Computed values

Compound, Space group, System, Functional, Result, measured
tetragonal Rh8IrAg3Zn12, #139, -, DFT-r2SCAN, volume 13.7 Å³ per atom, -
triclinic Na2CuAuBr6, #1, -, r²SCAN+rVV10, volume 27.3 Å³ per atom, -
tetragonal KCaRu4As4, #123, -, DFT-r2SCAN, net moment 0.00 μB per atom, -
orthorhombic Cs7Fe2F11, #65, -, r²SCAN+U, net moment 0.00 μB per atom, -
hexagonal Hf3Ru3Ge2Sb, #189, -, DFT-r2SCAN, net moment 0.00 μB per atom, -
triclinic Lu2O2(SO3), #2, -, DFT-HSE06, theoretical band gap 6.30 eV, -
monoclinic K2VAsO5, #11, -, DFT-r2SCAN, energy of formation -2.15 eV per atom, -
monoclinic Cs5Co2O6(O2), #12, -, r²SCAN+U, volume 23.0 Å³ per atom, -
CsRbO, R-3m, -, DFT-HSE06, volume 32.9 Å³ per atom, -
CdAl2Se4, Fd-3m, -, DFT-HSE06, theoretical least direct gap 2.44 eV, "CdAl2Se4 (I-4): band gap 3.07 eV (single crystal, 85 K, transmittance and reflectance)"
orthorhombic potassium aurate, #47, -, r²SCAN+rVV10, shear modulus 28.1 GPa; Young's modulus 73.3 GPa, -
cubic Mg2PdP, #216, -, DFT-r2SCAN, net moment 0.00 μB per atom, -
hexagonal ZrVB4, #191, -, DFT-r2SCAN, density 5.71 g/cm³; energy above competing phases 46 meV/atom; cohesive energy 6.73 eV/atom; states at Fermi level 0.30 per eV per atom, -
V3O5, Cmc21, -, r²SCAN+U, spin polarisation of a current along its best direction 0.0 %; largest altermagnetic splitting 0.00 eV; mean altermagnetic splitting 0.000 eV; lead of the best altermagnetic order over the best other -16.6 meV per magnetic atom, -
orthorhombic ThMn2SnC, #63, -, DFT-r2SCAN, net moment 0.00 μB per atom, -
cubic YFeH3, #221, -, DFT-PBE, volume 8.8 Å³ per atom, -
alpha-manganese sulfide, -, -, r²SCANh, theoretical least direct gap 3.29 eV; density 4.13 g/cm³, "density 4 g/cm³ (α, cubic, 298 K)"
tetragonal LuCr2Ge2, #139, -, DFT-r2SCAN, largest atomic moment 3.02 μB; magnetisation 0.00 T; size of the spin polarisation at Fermi level 0.0 %; lead of parallel spins over the best other order -306 meV per magnetic atom, -
rhombohedral CsBaLa3Sb2TeSeS, #160, -, DFT-HSE06, theoretical band gap 0.73 eV, -
LiV2O4, Fd-3m, element: Li, the filling of voids (a learned potential's choice of filling), Li atoms taken up per formula unit 1, -
tetragonal RbMnAs, #129, -, DFT-r2SCAN, net moment 0.00 μB per atom, -
BaCuAs, P63/mmc, -, r²SCAN+rVV10, density 6.18 g/cm³; energy above competing phases -43 meV/atom; cohesive energy 4.05 eV/atom, -
HfBe12, I4/mmm, -, r²SCAN+rVV10, net moment 0.00 μB per atom, -
hexagonal rubidium selenide, #186, -, DFT-PBE, theoretical least direct gap 1.85 eV, -